Simulation summary

Within optB86b-vdW, Ge5N8Si (space group Pm) (remark: doubtful) is found to have a reciprocal of the direction-averaged inverse hole effective mass of 7.001 mₑ.
Br3CsGe (space group Pm-3m) (with the lattice vectors of CsSnBr3) was studied in r²SCAN, where its reciprocal of the direction-averaged inverse hole effective mass equals 0.147 mₑ.
Within PBEsol, AuCa2N (space group Fm-3m) (external pressure of 5 GPa) (remark: doubtful: the gap is so narrow that the bands may be inverted) is found to have a reciprocal of the direction-averaged inverse hole effective mass of 0.225 mₑ.
O6Pb2SnTi (space group Pmm2) was studied in PBE+U, where its reciprocal of the direction-averaged inverse hole effective mass equals 0.641 mₑ.
Within PBEsol, C3Si2Sn (space group I-4m2) ((001) biaxial strain, ε = -2.4%) (remark: doubtful) is found to have a reciprocal of the direction-averaged inverse hole effective mass of 0.441 mₑ.
Within PBE, MgO10P2Ti2 (space group P2_1/c) (+2.25% [010]/[100] shear strain) is found to have a reciprocal of the direction-averaged inverse hole effective mass of 2.766 mₑ.
In experiments on CdSe (P63mc), the hole mass is 0.6 m_e (density-of-states), the shear modulus is 15.3 GPa, the Young's modulus is 42 GPa, the C11 is 74 GPa (single crystal, 298 K) and the C12 is 45.2 GPa. Within PBEsol, hexagonal CdSe is found to have a reciprocal of the direction-averaged inverse hole effective mass of 0.167 mₑ, a G_VRH of 15.16 GPa, an aggregate Young's modulus Y (VRH) of 41.50 GPa, a c11 of 74.10 GPa and a c12 of 45.21 GPa.
Within PBEsol, cubic O3SrTi (uniaxial strain ε = -1.2% along [110]) (remark: doubtful) is found to have a reciprocal of the direction-averaged inverse hole effective mass of 1.109 mₑ.
AlInO3 (space group R-3c) was studied in PBE, where its reciprocal of the direction-averaged inverse hole effective mass equals 2.050 mₑ.
O2Si (space group P6_222) (ε_biax = +2.4% in the (0001) plane, all other strains zero) was studied in PBEsol (remark: doubtful), where its reciprocal of the direction-averaged inverse hole effective mass equals 2.992 mₑ and its strain-induced change in total energy equals 13.73 meV per atom.
Within PBE+U, BaCaO6Sn2 (space group P4/mmm) (remark: doubtful) is found to have a reciprocal of the direction-averaged inverse hole effective mass of 2.132 mₑ.
Within PBE, CdMgSSe (space group P3m1) is found to have a reciprocal of the direction-averaged inverse hole effective mass of 0.406 mₑ.
Within PBE, BiNbO6Pb2 (space group Pmm2) (remark: doubtful) is found to have a reciprocal of the direction-averaged inverse hole effective mass of 1.460 mₑ.
Within PBE, Hg3Mg3SSe5 (space group Cm) ((001) biaxial strain, ε = +0.5%) is found to have a reciprocal of the direction-averaged inverse hole effective mass of 0.140 mₑ, a strain-induced change in total energy of 0.346 meV per atom and a half-trace of the in-plane stress tensor (compression negative) of 0.410 GPa.
Within PBE, Mo3O12W (space group Pm) is found to have a reciprocal of the direction-averaged inverse hole effective mass of 1.767 mₑ.
Within GLLB-SC, S2SeZn3 (space group P3m1) is found to have a reciprocal of the direction-averaged inverse hole effective mass of 0.375 mₑ.
GeN8PbSi3Sn (space group Pm) was studied in PBE (remark: doubtful), where its reciprocal of the direction-averaged inverse hole effective mass equals 1.735 mₑ.
Within PBE+D3(BJ), Au2ClBr (space group I41md) is found to have a reciprocal of the direction-averaged inverse hole effective mass of 1.026 mₑ.
AsF8Ta (space group Cmmm) (external pressure of 2 GPa) was studied in PBE+D3(BJ) (remark: doubtful), where its reciprocal of the direction-averaged inverse hole effective mass equals 2.177 mₑ.
InN5Sc4 (space group Immm) (uniaxial strain ε = -1.2% along [001]) was studied in PBEsol, where its reciprocal of the direction-averaged inverse hole effective mass equals 0.490 mₑ, its strain-induced change in total energy equals 1.927 meV per atom and its stress along the uniaxial loading direction (positive for tension) equals -4.343 GPa.
Within PBEsol, Ge2MgO6Te (space group Fm-3m) (remark: doubtful) is found to have a reciprocal of the direction-averaged inverse hole effective mass of 1.268 mₑ.
Within mBJ, TlSbHf2O6 (space group Amm2) is found to have a reciprocal of the direction-averaged inverse hole effective mass of 0.809 mₑ.
Li3Na3Sb2 (space group P3m1) was studied in revPBE, where its reciprocal of the direction-averaged inverse hole effective mass equals 0.345 mₑ.
Within PBEsol, alpha-H2LiN (space group I-4) ((110) biaxial strain, ε = -3%) (remark: doubtful) is found to have a reciprocal of the direction-averaged inverse hole effective mass of 4.126 mₑ.
Within PBE, CdHgMg2Se4 (space group Pmm2) (remark: doubtful) is found to have a reciprocal of the direction-averaged inverse hole effective mass of 0.281 mₑ.
Within r²SCAN, Mg5ZnS6 (space group C2/m) (+2% uniaxial strain along [100], other dimensions held) is found to have a reciprocal of the direction-averaged inverse hole effective mass of 0.725 mₑ, a strain-induced change in total energy of 3.530 meV per atom and a stress along the uniaxial loading direction (positive for tension) of 3.179 GPa.
Within PBE, AlGaSb2 (space group Cm) is found to have a reciprocal of the direction-averaged inverse hole effective mass of 0.145 mₑ.
Within PBE, Na2TaNbO6 (space group R3) (+2% biaxial strain in the (0001) plane) (remark: doubtful) is found to have a reciprocal of the direction-averaged inverse hole effective mass of 2.683 mₑ.
Pb2Se6SnZr (space group Cm) (+0.75% [100]/[010] shear strain) was studied in PBE, where its reciprocal of the direction-averaged inverse hole effective mass equals 1.069 mₑ.
Hf3O9PbSr2 (space group P4/mmm) was studied in PBE, where its reciprocal of the direction-averaged inverse hole effective mass equals 1.652 mₑ.
LuO4Ta (space group P-4m2) was studied in LDA, where its reciprocal of the direction-averaged inverse hole effective mass equals 1.424 mₑ.
Rb3TiF7 (space group P4/mbm) was studied in PBE+U (remark: doubtful), where its reciprocal of the direction-averaged inverse hole effective mass equals 5.128 mₑ.